{"compound": "MnF3", "space_group": "P6322", "method": "r2SCAN", "volume [A^3/atom]": 11.6, "experimental value": "MnF3 (C2/c): volume = 12.55 Å³/atom (diffraction)"}
{"compound": "Ba2Ca(BO3)2", "space_group": "#12", "method": "r²SCAN+rVV10", "volume [A^3/atom]": 13.6, "experimental value": "volume = 13.76 Å³/atom (diffraction)"}
{"compound": "Fe3InN", "space_group": "Pm-3m", "method": "r2SCAN", "volume [A^3/atom]": 12.1}
{"compound": "cobalt fluoride CoF2", "space_group": "#122", "method": "r²SCAN+U", "volume [A^3/atom]": 25.1, "experimental value": "CoF2 (P42/mnm): volume = 11.68 Å³/atom (diffraction)"}
{"compound": "Cs2CaSnBr6", "space_group": "Fm-3m", "method": "r²SCAN+rVV10", "volume [A^3/atom]": 37.8}
{"compound": "potassium scandium selenide KScSe2", "space_group": "#166", "method": "r2SCAN", "volume [A^3/atom]": 26.1}
{"compound": "CrTeO3F3", "space_group": "#146", "method": "r²SCAN+U", "volume [A^3/atom]": 12.0}
{"compound": "SrZnGe", "space_group": "P63/mmc", "method": "r2SCAN", "volume [A^3/atom]": 24.6}
{"compound": "2-MnP4", "space_group": "P-1", "method": "r2SCAN", "volume [A^3/atom]": 14.5, "experimental value": "volume = 14.61 Å³/atom (diffraction)"}
{"compound": "LaMoAsO", "space_group": "#129", "method": "r2SCAN", "volume [A^3/atom]": 18.8}
{"compound": "lithium barium cadmium sulfide Li2Ba6Cd2S9", "space_group": "#156", "method": "PBEsol", "volume [A^3/atom]": 27.6}
{"compound": "cubic perovskite CsCaBr3", "space_group": "Pm-3m", "method": "PBE", "volume [A^3/atom]": 38.4}